Within r²SCAN, the neutral V_O defect in orthorhombic SrCu2O3 (#65) (Wyckoff position 4j (0, 0.17, 0.5), O-rich limit) is found to have a defect formation energy of 2.6 eV.
A random alloy of PtTeSe (P-3m1) was studied in r²SCAN+rVV10, where its volume equals 23 Å³/atom.
A Sn_Hf-Ti_Hf pair in monoclinic hafnia (#14) was studied in r²SCAN, where its metastable transition level above valence band (-1/-2) equals 3.92 eV and its metastable transition level above valence band (-2/-3) equals 3.92 eV.
Within r²SCAN with HSE06 band edges, the Fe_Zn defect in trigonal Sr2Zn2O2SeS (#156) (1c site (2/3, 1/3, 0.26)) is found to have an emission width at 300 K (electron capture at charge +1) of 0.44 eV.
The H_i defect in tetragonal ordered Mg0.5Zn0.5Se (#122) was studied in HSE, where its transition level above valence band (+1/-1) equals 1.85 eV and its transition level below conduction band (+1/-1) equals 1.21 eV.
Within r²SCAN+rVV10, the (110) surface of tetragonal InTe (I4/mcm) (ending in half a plane of In over Te) is found to have a tensile surface stress averaged over directions of 0.1 N/m.
cubic GdIr2 (#227) was studied in r²SCAN, where its energy of formation equals -0.8 eV/atom. Experimentally, GdIr2 (Fd-3m) has a formation enthalpy of -210 kJ/mol (powder, direct synthesis calorimetry).
The C_P defect in tetragonal ordered ZnSn0.5Si0.5P2 (#82) was studied in DD-RSH-CAM, where its transition level above valence band (0/-1) equals 0.04 eV and its transition level below conduction band (0/-1) equals 1.99 eV.